First-principles data

GGA-PBEsol predicts that CaCu2SiS4 [I-42m] (on the lattice of SrCu2SiS4) has a lowest q = 0 optical phonon frequency ν_opt (minus sign if imaginary) of 59.08 cm⁻¹, a direction-averaged optical dielectric constant of 7.470 and a directionally averaged long-wavelength refractive index of 2.733.
HSE12s+SOC gives CoRh4Al5 [P4/m] an average DOS within approximately ±0.2 eV of the Fermi level of 0.193 states/eV per atom.
GGA-PBEsol gives La5In [P4/mmm] (remark: without LO-TO splitting) a highest phonon wavenumber at q = 0 (without LO–TO splitting) of 117 cm⁻¹.
MACE-MPA-0 (machine-learned potential) predicts that YAgSSe [R-3m] has a modulus of rigidity (Hill average) of 16.46 GPa, an isotropic Young's modulus in the Voigt–Reuss–Hill (VRH) scheme of 45.03 GPa, a C11 of 79.09 GPa, a C12 of 56.69 GPa, a C13 of 40.35 GPa and a C33 of 79.99 GPa.
SevenNet-l3i5 (machine-learned potential) predicts that Zn2Ga3AlO8 [R-3m] has a formation energy of -1.99 eV/atom.
r²SCAN gives Cs4GaI5 [I4] a highest Γ-point phonon frequency of the simulation cell of 111.7 cm⁻¹.
GGA-PBEsol predicts that Ru2CuAl [Pmmm] has a compression modulus of 230 GPa.
r2SCAN+SOC predicts that IrPt3Rh4 [R-3m] (at 4.5 GPa) has a computed electronic band gap of 0.00 eV.
r²SCAN predicts that K3BO3 [P6_3/m] (in the Tl3BO3 lattice) has a static relative permittivity of 3.7.
r2SCAN+rVV10 predicts that Os6AlSi [P4/mmm] (in the Ni6AlSi lattice) has a computed electronic band gap of 0.00 eV.
r²SCAN gives ZrTiNb4Mo6 [C2/m] a ⟨d⟩ from the Nb site to its 14 NNs of 2.975 Å.
GGA-PBEsol predicts that MgZr3P [Pm-3m] has a V/N of 23.1 A^3/atom.
GGA-PBEsol gives SbNO [I2_12_12_1] a lowest q = 0 optical phonon frequency ν_opt (minus sign if imaginary) of 138.2 cm⁻¹.
HSEsol+SOC predicts that ZrPtPd2 [P4/mmm] has a computed electronic band gap of 0.00 eV.
EAM (force field) predicts that WAu3 [Pmmm] (remark: doubtful: it relaxed to a cell whose proportions differ from the given one's by over 8%) has a V/N of 17.4 A^3/atom.
B3PW91 gives CaCdNH [P63mc] a computed min. direct gap of 2.715 eV.
r2SCAN+D3(BJ) predicts that Zr2S2SeTe [P3m1] (under biaxial strain of +0.5% in the (0001) plane) has a V/N of 25.5 A^3/atom.
HSE gives SiO2 [Pna2_1] a lowest q = 0 optical phonon frequency ν_opt (minus sign if imaginary) of 92.04 cm⁻¹.
MACE-MPA-0 (machine-learned potential) gives ZrGeO4 [Cmmm] (under biaxial strain of -3% in the (001) plane) a strain-induced change in total energy of 20.65 meV atom⁻¹ and an average of the two in-plane principal stresses (tension taken as positive) of -9.837 GPa.
GGA-PBEsol predicts that Ba2Zn3CdO6 [C2] has a compression modulus of 114 GPa.
mTASK predicts that InGa2AlSb4 [I-4] has a hole eff. mass (directional harmonic avg.) of 0.119 m_0.
r2SCAN+D4 predicts that CuBC4N4 [P-43m] (-1.5% [001] uniaxial strain) has a V/N of 15.5 A^3/atom.
r²SCAN gives K2SnMg2Te4 [C2/m] a hole eff. mass (directional harmonic avg.) of 0.573 m_0.
optPBE-vdW gives TiP-type ZrAs [P6_3/mmc] (at 2.5 GPa) a V/N of 20.5 A^3/atom. In the lab, ZrAs (P63/mmc) at ambient pressure shows a volume of 20.16 Å³/atom (diffraction).